DFT results

Y2Co5P2 (P4/mmm, No. 123), under biaxial strain of +1.5% in the (001) plane by optB86b-vdW → net spin moment 0.06 μ_B/atom
Ga2GeO (I-42d, No. 122) by SevenNet-l3i5 (machine-learned potential) (remark: doubtful: it relaxed to a cell whose proportions differ from the given one's by over 8%) → E_form -0.52 eV per atom
Mo4GaTe4Se4 (F-43m), -0.75% biaxial strain in the (001) plane by PBEsol → electronic density of states near the Fermi level (within about 0.4 eV) 0.605 states/eV per atom, E(ε) − E(0) 0.855 meV per atom, average in-plane normal stress (+ tensile, − compressive) -0.837 GPa
Sr2NiWO6 (I4/m), +1% uniaxial strain along [001] by PBEsol (remark: doubtful) → me* 0.69 m_e
Ti2InGa (P4/mmm) by r2SCAN → bulk modulus B 115 GPa
BaCuTiH6 (F-43m) by LDA → calculated electronic band gap 0.00 eV
V3GaC (Cmcm, No. 63), external pressure of 3 GPa by r2SCAN → distance from carbon to the furthest atom in its first coordination sphere 2.019 Å, volumetric change -1.510 %
ordered NiIr2Ga0.5Al0.5 (P4/mmm, No. 123) by r2SCAN+rVV10 (remark: doubtful) → Voigt–Reuss–Hill shear modulus 91.63 GPa, E_VRH 246.8 GPa, elastic tensor component C11 413.5 GPa, elastic tensor component C12 161.0 GPa, elastic tensor component C13 230.8 GPa, elastic tensor component C33 343.3 GPa
Cu3Sn (P6_3/mmc, No. 194), under biaxial strain of -2.4% in the (11-20) plane by r2SCAN → a-axis lattice constant 5.487 Å, lattice parameter c 4.141 Å, mass density 9.271 g/cm3, average nearest-neighbor distance ⟨dNN⟩ 2.579 Å, shortest Cu–neighbor distance in the first coordination shell 2.547 Å, distance from copper to the furthest atom in its first coordination sphere 3.127 Å [experimental value: unstrained Cu3Sn (orthorhombic Cu3Ti type, Pmmn): density 8.9 g/cm³]
SrSb4O6Br2 (I4/mmm) by HSE06+D3(BJ) → me* 0.33 m_e
Fe2PbSi (P4/mmm, No. 123) by PBEsol (remark: doubtful: the cell is unstable against strain in DFT) → elastic tensor component C11 171.4 GPa, elastic tensor component C12 75.72 GPa, elastic tensor component C13 38.11 GPa, elastic tensor component C33 141.7 GPa, elastic tensor component C44 -30.46 GPa
C8H10N2O3 (Cc, No. 9) by r2SCAN+D3(BJ) → frequency of the lowest Γ-point optical mode (negative values denote imaginary frequencies) 47.89 cm⁻¹
SrWNiAs2 (I-4m2, No. 119) by LDA → electronic density of states near the Fermi level (within about 0.2 eV) 0.754 states/eV per atom
SrAgTeBr (P4/nmm, No. 129), at the lattice parameters of SrAgTeCl by HSE06 → calculated minimum direct energy gap 2.317 eV, harmonic mean of the directional hole effective masses 0.535 m_e
Ti2ZnGa (P4/mmm, No. 123) by PBEsol → volume 14.9 Å^3/atom
Zr7W6O30 (P3, No. 143) by PBEsol → frequency of the lowest Γ-point optical mode (negative values denote imaginary frequencies) 47.13 cm⁻¹
HgSnSe (P2_1/m, No. 11), at the lattice parameters of HgGeSe by r2SCAN → spectral reflectance at 589 nm 55.60 %, real part of the complex refractive index at 589 nm 4.000, Im(ñ) at 589 nm 3.323, real part of the complex refractive index at 193 nm 0.853, Im(ñ) at 193 nm 1.625
HfSnPt2Se8 (P2/m, No. 10), under biaxial strain of +0.75% in the (001) plane by r2SCAN+rVV10 → distance from tin to the furthest atom in its first coordination sphere 2.708 Å, strain perpendicular to the (001) plane -0.867 %
RbCdSbCl6 (P312), -1.2% biaxial strain in the (0001) plane by ωB97X → calculated minimum direct energy gap 8.852 eV
Pb2BiInS5 (Cmc21) by GAM → harmonic mean of the directional hole effective masses 0.733 m_e
Ni3Cu2Ga (Cmmm), +3% uniaxial strain along [001], other dimensions held by MS0 → electronic density of states near the Fermi level (within about 0.2 eV) 0.603 states/eV per atom
MnP-type IrSi (Pnma), +0.5% biaxial strain in the (001) plane by r2SCAN → volume 14.3 Å^3/atom [experimental value: unstrained IrSi (Pnma): volume 13.99 Å³/atom (diffraction)]
Co4Ga3Sn (R-3m, No. 166) by HSE06 → calculated electronic band gap 0.00 eV
Ge7S2SeTe4 (R3m), -0.8% biaxial strain in the (0001) plane by PBEsol → E(ε) − E(0) 1.082 meV per atom, average in-plane normal stress (+ tensile, − compressive) -0.876 GPa
Cr2C (I4/mcm) by r2SCAN → E_form 0.22 eV per atom
tetragonal CaTiO3 (I4/mcm, No. 140), +1.5% uniaxial deformation along [110] by r2SCAN → calculated minimum direct energy gap 2.697 eV [experimental value: unstrained CaTiO3 (orthorhombic perovskite, Pnma): smallest direct gap 3.5 eV (Gamma-Gamma, approximate)]
Co3AgCu4 (Cm, No. 8) by SOGGA → net spin moment 0.62 μ_B/atom
CeRuBiO (P4/nmm, No. 129) by HSE06 → net spin moment 0.26 μ_B/atom
C10F22 (P-1, No. 2) by LDA → me* 2.66 m_e
Ta2PdNi3Al2 (P3m1, No. 156) by LDA (remark: doubtful: the average over energy may be far from the value at the Fermi level itself, and can even change the other way) → electronic density of states near the Fermi level (within about 0.2 eV) 0.544 states/eV per atom
ordered YGa2Sc0.5Al0.5N4 (Amm2, No. 38) by PBEsol → median energy of optical excitations 5.788 eV
In2GaP2As (I4mm) by MACE-MPA-0 (machine-learned potential) → E_form 0.02 eV per atom